Simulation summary

With r²SCAN+rVV10, Reuss's bound at 300 K, we obtain for K2HgSiSe4 (I-42m) a Reuss bulk modulus at 300 K from dispersion-corrected r2SCAN of 24 GPa.
With r²SCAN with spin-orbit coupling, we obtain for hexagonal Na₂AuBi (No. 194) an E_g (r2SCAN+SOC) of 0.13 eV and a topological bandgap E_g from r2SCAN of 0.13 eV.
Calculations on tetragonal BiAsO₄ (No. 141) (temperature: 300) with Boltzmann equation in PET-OMAD, on a structure that the potential relaxed and DFT didn't yield a directionally averaged lattice contribution to the thermal conductivity at 300 K (MLFF + BTE) of 3.42 W/mK, a MLIP-BTE lattice thermal conductivity κ_L in the best-conducting direction at 300 K of 5.08 W/mK, a lattice thermal conductivity along the least conductive direction at 300 K (BTE, machine-learned potential) of 2.59 W/mK, a lattice thermal conductivity anisotropy ratio κ_max/κ_min at 300 K (BTE, machine-learned potential) of 1.96, a κ_L,avg (300 K, isotopically pure, BTE, MLIP) of 3.42 W/mK and a mode-averaged relative phonon linewidth ⟨Γ/ω⟩ (MLFF + BTE, 300 K) of 2.9 %.
Calculations on L21 Ru₂MnSi with r²SCAN yield a volumetric mass density of 9.30 g/cm^3, a cohesive energy per atom of 5.69 eV per atom and a N(E_F) of 0.49 per eV per atom.
With r²SCAN+rVV10, we obtain for orthorhombic CsCaBr₃ (No. 62) a volume per atom of 36.0 A^3/atom.
Calculations on tetragonal CdO (No. 136) with HSE yield a volume per atom of 17.1 A^3/atom. Experimentally, CdO (Fm-3m) has a volume of 12.95 Å³/atom (diffraction).
With r²SCAN, we obtain for cubic GaSn₇ (No. 215) a heat of formation of 0.03 eV per atom.
Calculations on rhombohedral HfSnO₃ (No. 160) with r²SCAN yield a volumetric mass density of 7.99 g/cm^3 and a formation energy ΔE_cp relative to the most competing phases of 142 meV atom⁻¹.
With GGA-PBE, we obtain for trigonal La₂Rh₃Cd (No. 164) a volume per atom of 20.9 A^3/atom.
Calculations on grumiplucite (Bi₂HgS₄) (No. 12) with r²SCAN yield a heat of formation of -0.39 eV per atom.
Calculations on Bi2S3 (R-3m) with HSE yield a computed direct gap E_g^dir of 1.34 eV. Experimentally, Bi2S3 (Pnma) has a smallest direct gap of 1.7 eV (electrodeposited film).
With r²SCAN+rVV10, we obtain for MgSc2Te2Br4 (C2/m) (remark: or more) an electron effective mass in the heaviest direction of 50 mₑ.
Calculations on tetragonal RbPbBr₃ (No. 127) with r²SCAN+rVV10 yield a volume per atom of 38.2 A^3/atom.
With r²SCAN+rVV10, we obtain for cubic Ba₃BiBr₃ (No. 221) an electron effective mass m* of 0.49 mₑ.
Calculations on PbSb2S4 (R-3m) with rev-vdW-DF2 yield a volumetric mass density of 5.49 g/cm^3 and a formation energy ΔE_cp relative to the most competing phases of 42 meV atom⁻¹. In the lab, PbSb2S4 (zinckenite, P63) shows a density of 5.21 g/cm³ (natural mineral, specific gravity).
Calculations on B2 YRh with r²SCAN yield a total magnetic moment per atom of 0.00 μB/atom.
With an independent-particle absorption spectrum (r²SCAN+rVV10, shifted to HSE06's gap), we obtain for monoclinic Sn₄Br₇Cl (No. 6) a birefringence Δn at 589 nm of 0.135, an optical constant n at 589 nm of 2.50 and a computed offset of the absorption edge above E_g of 0.13 eV.
Calculations on tetragonal Mg₂Ir₃Al₂ (No. 139) with phonons alone in r²SCAN, at 300 K yield an electronic mean free path ℓ at T = 300 K calculated with r²SCAN of 70.7 nm.
With r²SCAN, we obtain for CsCl-type PdAl a volume per atom of 14.2 A^3/atom.
With r²SCAN, we obtain for NaN3 (R-3m) a volumetric mass density of 1.90 g/cm^3, a formation energy ΔE_cp relative to the most competing phases of -25 meV atom⁻¹ and a cohesive energy per atom of 3.99 eV per atom. In experiments on NaN3 (R-3m), the density is 1.85 g/cm³ (298 K).
Calculations on rhombohedral TlCrSe₂ (No. 160) with r²SCAN (remark: the magnetic order is undecided) yield a total magnetic moment per atom of 0.75 μB/atom.
Calculations on cubic LiNi₂Al (No. 225) with GGA-PBEsol yield a total magnetic moment per atom of 0.00 μB/atom.
With r²SCAN+rVV10, we obtain for monoclinic Sb₃S₄Cl (No. 11) a volumetric mass density of 4.31 g/cm^3, a formation energy ΔE_cp relative to the most competing phases of 10 meV atom⁻¹ and a cohesive energy per atom of 3.20 eV per atom.
Calculations on orthorhombic ThRu (No. 63) with r²SCAN yield a width of the energy window where the principal components of Re ε differ in sign of 0.00 eV, a CIELAB chroma of 2, a CIELAB L* of 82, an a* value of -1, a CIELAB b* of 2 and a smallest principal value of ħω_p of 2.63 eV.
With vdW-DF-cx, we obtain for rhombohedral SrPbS₂ (No. 166) a volume per atom of 26.6 A^3/atom.
With r²SCAN+rVV10, we obtain for KNaCl2 (I41/amd) a lowest optical phonon frequency of 62 1/cm, a frequency of the highest optical mode at the Γ point (LO–TO splitting included) of 261 1/cm and a ν(Na) for oscillation in unison with its own images of 136 1/cm.
With r²SCAN, we obtain for orthorhombic Ti₂Ta₂CuGe (No. 22) a volumetric mass density of 10.26 g/cm^3, a cohesive energy per atom of 5.80 eV per atom and a N(E_F) of 0.987 per eV per atom.
With r²SCAN, we obtain for orthorhombic Y₃Ir (No. 62) an rms electron velocity at the Fermi level of 1.75 10⁵ m/s.
Calculations on NpHfN2 (R-3m) with LDA yield an absorption length at 30.4 nm (TDDFT) of 9.1 nm, an absorption length at 58.4 nm (TDDFT) of 8.7 nm, a 30.4 nm reflectivity calculated with time-dependent DFT of 2.48 % and a 58.4 nm reflectivity calculated with time-dependent DFT of 8.8 %.
With rev-vdW-DF2, we obtain for HgTaS2 (Aem2) a heat of formation of -0.86 eV per atom.
Calculations on cubic Cs₂NbBr₆ (No. 225) with r²SCAN+rVV10 yield a volume per atom of 33.9 A^3/atom.
With r²SCAN, averaged at 300 K, we obtain for trigonal BaZnO₂ (No. 152) a mean hole effective mass m_h* of 4.04 mₑ.